DFT results

We ran PET-OMat-S (machine-learned potential) on CoMgO2 in Pmmm, no. 47 and found that its Voigt–Reuss–Hill shear modulus is 91.41 GPa and its Hill Young's modulus EH is 228.9 GPa.
When a 2D sheet of HfVS2Se2 is calculated with HSE03, the maximum spin magnetic moment on a single atom is 1.587 Bohr magnetons.
When 1T-PtSe2 in P-3m1 (+0.75% shear strain between [1-100] and [0001]) is calculated with rev-vdW-DF2, the near-Fermi-level density of states (DOS, window half-width ≈ 0.2 eV) is 0.203 states/eV per atom, the E_strained − E_unstrained is 0.102 meV atom⁻¹ and the σ_shear is 0.201 GPa.
We ran rev-vdW-DF2 on orthorhombic silicon diselenide in Ibam, no. 72 ((100) biaxial strain, ε = +3%) and found that its hole effective mass mh* harmonically averaged over directions is 1.221 m₀, its E_strained − E_unstrained is 8.139 meV atom⁻¹ and its average in-plane stress (tensile positive) is 1.593 GPa.
When ordered InAs0.75P0.25 in P-43m, no. 215 (+2.25% uniaxial deformation along [001]) is calculated with DFT (PBEsol), the volume is 27.7 Å³/atom.
When PtZrS4 in P2/m, no. 10 (-4.5% biaxial strain in (100), no Poisson relaxation) is calculated with PBE+D3(BJ) (remark: doubtful: the gap is so narrow that the bands may be inverted), the conduction-band effective mass is 0.60 m₀.
We ran PET-OMat-S (machine-learned potential) on ordered Zr0.5Ti0.5TaSi2 in Pmmm, no. 47 (remark: without LO-TO splitting) and found that its highest phonon wavenumber at q = 0 (without LO–TO splitting) is 392 1/cm.
When 2H-aluminum nitride (+1.5% biaxial strain in (0001), no Poisson relaxation) is calculated with HSE03, the calculated bandgap is 4.94 eV. Experimentally, unstrained AlN (wurtzite, P63mc) has a band gap of 6.2 eV (298 K).
When Cd2HgZnTe4 in P3m1 (P3m1 order with 40% unlike pairs) is calculated with Stillinger-Weber (force field), the volume is 32.4 Å³/atom.
When scandium niobate (ScNbO4) in P-4m2, no. 115 is calculated with r2SCAN meta-GGA (remark: doubtful), the conduction-band effective mass is 0.68 m₀.
When NdFeO3 in Pm-3m (at 15 GPa) is calculated with PET-OMat-S (machine-learned potential) (remark: not the ground state), the volume is 10.6 Å³/atom. Measurements on NdFeO3 (Pnma) at ambient pressure find a volume of 11.82 Å³/atom (293 K, diffraction).
We ran DFT (PBE) on AgAuB4C4 in P2/m and found that its near-Fermi-level density of states (DOS, window half-width ≈ 0.2 eV) is 0.253 states/eV per atom.